Calculated properties

sodium metatantalate (NaTaO3) (R-3) by evGW0 from r²SCAN => least direct gap by evGW0 7.59 eV [experiment: NaTaO3 (perovskite, Pnma): band gap = 4.0 eV (powder, solid-state synthesis at 850 °C)]
half-Heusler LaAuPb by r2SCAN meta-GGA => magnetic moment 0.00 μB/atom
ZrBeB (P63/mmc) by r2SCAN meta-GGA => density 5.24 g/cm³, energy above competing phases 15 meV/atom, cohesive energy 5.86 eV/atom, states at Fermi level 0.37 per eV per atom
SrHgO2 (R-3m), temperature: 300, bands: hse06, carriers: holes, doping: 19 by derived from HSE06 and from r²SCAN's bands fitted to HSE06's (with spin-orbit coupling) => calculated band gap with spin-orbit coupling 3.98 eV
lanthanum hexaboride (LaB6) (Pm-3m) by anisotropic Eliashberg theory in PBEsol => superconducting temperature by anisotropic Eliashberg theory 0.0 K [experiment: superconducting temperature = 0.1 K (powder, high-purity)]
LaHCl (P4/nmm) by r²SCAN, from the Fermi surface => mean plasma frequency 2.10 eV
MgZnMo3N5 (P3m1) by r2SCAN meta-GGA => formation energy -0.67 eV/atom
Tl2P2S6 (Immm) by r2SCAN meta-GGA => calculated Kane energy of the transition across the least direct gap 0.00 eV, calculated height of the onset of absorption above the band gap 0.27 eV
scheelite-type yttrium orthoarsenate by r2SCAN meta-GGA => density 5.41 g/cm³, energy above competing phases 7 meV/atom, cohesive energy 5.67 eV/atom [experiment: YAsO4 (chernovite, I41/amd): density = 4.866 g/cm³ (single crystal, calculated from X-ray cell)]
LaCuGa3 (I4mm) by r2SCAN meta-GGA => volume 19.1 Å³/atom [experiment: volume = 19.17 Å³/atom (293 K, diffraction)]
AuAlS2 (Ibam) by r²SCAN+D4 => formation energy -0.82 eV/atom
stishovite (silicon(IV) oxide) (P42/mnm) by r2SCAN meta-GGA => density 4.30 g/cm³, energy above competing phases 154 meV/atom [experiment: density = 4.287 g/cm³ (stishovite, X-ray density)]
K2Zn2O3 (P21/c) by an optimally tuned hybrid with spin-orbit coupling => calculated band gap 4.19 eV
NaCdSb (Pnma) by optB86b-vdW => density 5.31 g/cm³, energy above competing phases 8 meV/atom
AsSI (P21/c) by HSE06 hybrid DFT => calculated least direct gap 2.77 eV
BaSbClF6 (R3m) by r2SCAN meta-GGA => formation energy -2.89 eV/atom
CaGeSe2 (R-3m) by r2SCAN meta-GGA => magnetic moment 0.00 μB/atom
Ta4NiBeH (I222) by r2SCAN meta-GGA => volume 13.4 Å³/atom
strontium bromoiodide (SrIBr) (Pnma), temperature: 300 by r²SCAN+rVV10 => share of the heat-carrying phonons' scattering that is by four-phonon collisions at 300 K by the Boltzmann equation in r2SCAN 12 %, free path beyond which half of the heat is carried at 300 K by the Boltzmann equation in r2SCAN 6.5 nm
CdZr(BO3)2 (R-3) by r²SCAN+rVV10 => formation energy -2.75 eV/atom
ScCuSi (P63mc) by anisotropic Eliashberg theory in PBEsol => superconducting temperature by anisotropic Eliashberg theory 0.0 K
La2CF (R-3m) by DFT (PBEsol) => resistivity at 300 K of a square wire 8 nm wide 44.2 μΩ cm
NaWO3(OH)·H2O (P21) by r²SCAN+rVV10 => density 4.92 g/cm³, cohesive energy 4.83 eV/atom
Te4I4Br4 (I-4) by r²SCAN+D4 => field gradient Vzz at I 124.49 10²¹ V/m², asymmetry η of the gradient at I 0.06, frequency of ¹²⁷I's highest NQR line 620.8 MHz